Simulation summary

According to DFT-PBE, A-type lanthana (no spin) has a ρ of 6.50 g/cm3 and a cohesive energy of 6.96 eV per atom. Measurements on La2O3 (P-3m1) find a density of 6.51 g/cm³ (approximate) and a cohesive energy of 7.03 eV per atom (with the zero-point motion left in, extrapolated to 0 K, from enthalpies of formation and atomisation). At the r2SCAN+rVV10 level, tetragonal MnCoS₂ in I4̄2d, no. 122 shows a ρ of 3.86 g/cm3, a signed distance to the hull of all other phases (positive above) of 7 meV/atom and a cohesive energy of 4.44 eV per atom. According to r2SCAN+U, Li4Fe5(PO4)6 in P-1 has a ρ of 3.30 g/cm3 and a signed distance to the hull of all other phases (positive above) of 21 meV/atom. According to r2SCAN+rVV10, tetragonal Th₂YH₆ in I4/mmm, no. 139 has a ρ of 7.98 g/cm3, a signed distance to the hull of all other phases (positive above) of 3 meV/atom, a cohesive energy of 4.14 eV per atom and a total density of states (TDOS) at E_F of 0.19 per eV per atom. At the r2SCAN+U level, trigonal CrAlSbO₆ in P312, no. 149 shows a ρ of 5.65 g/cm3 and a signed distance to the hull of all other phases (positive above) of 71 meV/atom. At the DFT (r2SCAN) level, trigonal Mn₂ZnO₃ in P3̄m1, no. 164 shows a volume per atom of 10.4 Å³/atom. According to DFT (r2SCAN), orthorhombic PdK₂As₂ in Cmcm, no. 63 has a maximum on-site magnetic moment of 0.10 μ_B, a net magnetization of 0.05 T, an absolute value of the spin polarization at E_F of 38 % and a magnetic energy difference ΔE = E_other − E_FM (lowest-energy other order) of 15.3 meV per magnetic atom. At the DFT (r2SCAN) level, SrAl2Si2 in P4/nmm shows a ρ of 3.15 g/cm3, a cohesive energy of 3.89 eV per atom and a total density of states (TDOS) at E_F of 0.314 per eV per atom. At the DFT (r2SCAN) level, trigonal Sn₂InAu₄La₃ in P3m1, no. 156 shows a ρ of 9.76 g/cm3, a signed distance to the hull of all other phases (positive above) of 30 meV/atom, a cohesive energy of 4.29 eV per atom and a total density of states (TDOS) at E_F of 0.22 per eV per atom. At the DFT (r2SCAN) level, tetragonal PdBaSbF in P4/nmm, no. 129 shows a volume per atom of 23.6 Å³/atom. According to hybrid DFT (HSE06), orthorhombic InTlRb₂H₄ in Amm2, no. 38 has a formation energy per atom of -0.11 eV per atom. At the r2SCAN+rVV10 level, hexagonal ErHTe in P6̄m2, no. 187 shows a ρ of 8.80 g/cm3 and a signed distance to the hull of all other phases (positive above) of -95 meV/atom. According to hybrid DFT (HSE06), hexagonal Na₂S (sodium sulphide) in P6̄2m, no. 189 has a calculated min. direct gap of 2.98 eV. At the DFT (r2SCAN) level, ZrAuCd in P-62m shows a ρ of 11.16 g/cm3, a cohesive energy of 3.82 eV per atom and a total density of states (TDOS) at E_F of 0.40 per eV per atom. At the hybrid DFT (HSE06) level, monoclinic CuSe₂Cl in P2₁/c, no. 14 shows a calculated min. direct gap of 1.65 eV. In the lab, CuSe2Cl (P21/c) shows a band gap of 1.45 eV. According to DFT (r2SCAN), cubic TaTl₃S₄ in I4̄3m, no. 217 has a volume per atom of 29.1 Å³/atom. In experiments on TaTl3S4 (I-43m), the volume is 28.20 Å³/atom (diffraction). At the r2SCAN+rVV10 level, tetragonal Mg₃Sb₂ (magnesium antimonide) in P4₂/nmc, no. 137 shows a volume per atom of 29.1 Å³/atom. Experimentally, Mg3Sb2 (P-3m1) has a volume of 26.18 Å³/atom (diffraction). According to DFT (r2SCAN), monoclinic AlBaH₃ in P2₁/m, no. 11 has a calculated min. direct gap of 1.44 eV. At the DFT (r2SCAN) level, orthorhombic Ni₃Mn₃SbAs₂ in Imm2, no. 44 shows a maximum on-site magnetic moment of 3.76 μ_B, a net magnetization of 1.01 T, an absolute value of the spin polarization at E_F of 71 % and a magnetic energy difference ΔE = E_other − E_FM (lowest-energy other order) of 174 meV per magnetic atom. According to DFT (r2SCAN), Sc2NiGa8 in P4/mmm has a volume per atom of 16.3 Å³/atom. At the DFT (r2SCAN) level, KAlSiS4 in I222 shows a formation energy per atom of -1.25 eV per atom. According to r2SCAN+rVV10, rhombohedral K₂Te₇ in R3̄, no. 148 has a total magnetic moment per atom of 0.00 μB/atom. According to DFT (r2SCAN), monoclinic Co₂Cs₃S₅ in C2/m, no. 12 (anion: S) has a hydrolysis energy (forming H₂S) of -0.52 eV per H₂O. At the DFT (r2SCAN) level, tetragonal FeThAsN in P4/nmm, no. 129 shows a calculated bandgap energy of 0.29 eV. According to DFT (r2SCAN), LaOsTcO6 in P312 has a ρ of 7.05 g/cm3 and a cohesive energy of 6.01 eV per atom. According to r2SCAN+rVV10, RbAg2NbS4 in P1 has a volume per atom of 27.4 Å³/atom. According to DFT (r2SCAN), GdWB2 in Pnma has a ρ of 11.30 g/cm3, a cohesive energy of 6.46 eV per atom and a total density of states (TDOS) at E_F of 0.44 per eV per atom. At the DFT (r2SCAN) level, tetragonal ZnCd₂MgS₄ in I4̄, no. 82 shows a calculated min. direct gap of 2.33 eV. According to DFT (r2SCAN), chalcopyrite lithium gallium telluride in I4̄2d, no. 122 has a volume per atom of 30.1 Å³/atom. At the DFT-PBE level, hexagonal Co₃LuGe₂ in P6/mmm, no. 191 shows a calculated bandgap energy of 0.00 eV. At the a study of an altermagnet's splitting in HSE06 (with r2SCAN+rVV10's k-mesh correction) level, Tl2CuMnFeTe4 in P4222 (remark: from a coarse k-mesh) shows a mean AM spin splitting at the HSE06 level of 0.025 eV. According to DFT (r2SCAN), orthorhombic AlKICl₃ in Pna2₁, no. 33 has a formation energy per atom of -1.80 eV per atom.